Calculated properties

formula  symmetry  method  atomic volume [A^3/atom]  experiment
NiAlO3  R-3  PET-OMat-S (machine-learned potential)  9  -
HfGeO4  Fmmm, #69  DFT-PBEsol  26  HfGeO4 (I41/a): volume 10.34 Å³/atom (diffraction)
A-type Lu2O3  -  DFT-PBE  13  Lu2O3 (I213): volume 14.02 Å³/atom (diffraction)
Zr2PbSiO8  I-4m2, #119  DFT-PBEsol  12  -
Ca12N4AsP3  Pm, #6  DFT-PBEsol  20  -
YLuAl2O6  R32  MACE-MPA-0 (machine-learned potential)  10  -
CdHgAsI  R3m, #160  PET-OMAD-S (machine-learned potential)  33  -
KNO3 phase IV  Pnma  PBEsol+D3  15  volume 15.96 Å³/atom (298 K, diffraction)